Simulation summary

Formula; Symmetry; System; measured; Method; Remark; Result
L12 LaPd₃; Pm3̄m; -; -; GGA-PBEsol; -; "shear modulus (Hill average) 53.56 GPa; Young's modulus (Hill average) 141.4 GPa; elastic constant C11 193.5 GPa; elastic constant C12 100.1 GPa; elastic constant C44 58.68 GPa; Poisson's ratio (Hill average) 0.320"
ordered Hf₁.₅Zr₁.₅N₂O₃; Cm; +3% axial strain along [010] at fixed cross-section; -; PET-MAD-S 1.6 (machine-learned potential); -; "energy relative to the unstrained cell 11.04 meV/atom; uniaxial stress, positive in tension 8.136 GPa"
LaAsTe; Pnma; +3.6% biaxial strain in the (001) plane; unstrained LaAsTe (Pnma): volume = 28.05 Å³/atom (153 K, diffraction); r²SCAN; -; volume 30.2 Å³ per atom
MgGeO3; P4mm; -; MgGeO3 (C2/c): volume = 10.88 Å³/atom (293 K, diffraction); LDA; -; volume 10.9 Å³ per atom
NbTiO₄; P4/mmm; -; -; WC; -; "density of states within about 0.2 eV of the Fermi level 0.624 states/eV per atom; spin polarisation near the Fermi level 90.82 %; largest spin moment on one atom 0.426 μB"
face-centered cubic gold; -; -; volume = 16.96 Å³/atom (diffraction); r²SCAN; -; volume 17.6 Å³ per atom
Ta2O5; Pmmn; -; Ta2O5 (Pmmm): volume = 12.73 Å³/atom (diffraction); MACE-MPA-0 (machine-learned potential); -; volume 14.2 Å³ per atom
antifluorite Li2Te; Fm-3m; -; -; rSCAN; -; lowest optical phonon at the zone centre (negative if imaginary) 247.7 cm⁻¹
wurtzite indium nitride; P6₃mc; -; volume = 15.39 Å³/atom (diffraction); GGA-PBE; -; volume 16.3 Å³ per atom
tin monoxide (SnO); -; sheet, ε = +4% along the shortest lattice translation, zero transverse strain; -; PBE+D3(BJ); -; electron affinity 2.44 eV
elpasolite cesium sodium yttrium fluoride; -; -; -; GGA-PBE; -; "shear modulus (Hill average) 16.25 GPa; Young's modulus (Hill average) 41.47 GPa; elastic constant C11 49.50 GPa; elastic constant C12 21.58 GPa; elastic constant C44 17.98 GPa"
fluorite-type cobalt disilicide; -; (001) plane strained biaxially by +1%; -; LDA; -; lowest optical phonon at the zone centre (negative if imaginary) 331.9 cm⁻¹
Hf3ZrO8; Pmm2; -0.5% uniaxial strain along [001]; -; LDA; -; "longest distance from Zr to its first shell of neighbours 2.323 Å; mean transverse strain 0.060 %"
HfO2; P42/nmc; -; HfO2 (monoclinic, P21/c): highest zone-centre phonon = 774 cm⁻¹ (highest Raman-active mode, Raman spectroscopy); PET-OMAD-S (machine-learned potential); without LO-TO splitting; top optical phonon 654 cm⁻¹
zirconium diselenide (ZrSe₂); P3̄m1; -; -; LDA; -; "elastic constant C44 13.74 GPa; Poisson's ratio (Hill average) 0.211"
HfZrVN₃; P3̄m1; -; -; GGA-PBEsol; -; net moment 0.11 μB per atom